C2H4N3O4PZn (Pca21): calculated and measured properties

### Volume
| source | value | notes |
|---|---|---|
| r2SCAN+rVV10 | 10.41 Å³/atom | calculated |
| experiment | 10.77 Å³/atom | 296 K, diffraction |